DFT results

compound & space group & case & functional & result & expt. \\
\hline
Rb₄SSe & P4/mmm, no. 123 & (001)-plane biaxial strain: -0.5% & GAM & calculated minimum direct energy gap 1.574 eV & - \\
InAl3P2Sb2 & P3m1 & - & HISS & calculated minimum direct energy gap 1.337 eV; harmonic mean of the directional hole effective masses 0.276 m_0 & - \\
CuHg₂ScSe₄ & I4̄, no. 82 & with the lattice vectors of CuHg₂AlSe₄ & LDA & calculated minimum direct energy gap 0.730 eV & - \\
Br₂LiRb & Immm, no. 71 & - & r2SCAN+D3(BJ)-ATM & calculated minimum direct energy gap 4.954 eV & - \\
GaO & Immm, no. 71 & pressurized to 8 GPa & evGW0@r2SCAN & calculated minimum direct energy gap 4.397 eV & - \\
MgS₄Zn₃ & P4̄3m, no. 215 & (001)-plane biaxial strain: -3% & GW (G0W0@r2SCAN) & calculated minimum direct energy gap 3.941 eV & Zn0.75Mg0.25S (alloy, P63mc): band gap 3.95 eV (film, 300 K, optical transmission) \\
GaN₃Sc₂ & Pmmn, no. 59 & - & GGA-PBEsol & calculated minimum direct energy gap 0.696 eV & - \\
alpha-B & - & +2.4% biaxial (0001) strain at constant perpendicular cell length & HISS & calculated minimum direct energy gap 3.195 eV & B (amorphous): smallest direct gap 1.38 eV (film, from spectral dependence of imaginary permittivity, optical constants) \\
ILiMgTe & R3m, no. 160 & - & PBEsol+D3(BJ) & calculated minimum direct energy gap 2.849 eV & - \\
N₅Sc₃Y₂ & Immm, no. 71 & - & HSE06 & calculated minimum direct energy gap 1.496 eV & - \\
chalcopyrite P₂SnZn & - & - & LAK & calculated minimum direct energy gap 1.756 eV & band gap 1.66 eV \\
CsH₄KRb₂ & P4/mmm, no. 123 & (001)-plane biaxial strain: -3% & GGA-PBEsol & calculated minimum direct energy gap 1.924 eV & - \\
AsIS & P3m1, no. 156 & with the lattice vectors of SbSI & r2SCAN0 & calculated minimum direct energy gap 2.943 eV & - \\
K₄SSe & P4/mmm, no. 123 & - & evGW@r2SCAN & calculated minimum direct energy gap 4.700 eV & - \\
In3GaSe3S & Cm & +0.5% uniaxial strain along [001] & HSE06+D3(BJ) & calculated minimum direct energy gap 1.314 eV; strain energy per atom 0.148 meV atom⁻¹; uniaxial stress (tension positive) 0.361 GPa & - \\
Ca₂P₂Sr & P3̄m1, no. 164 & - & HSE06 & calculated minimum direct energy gap 2.756 eV & - \\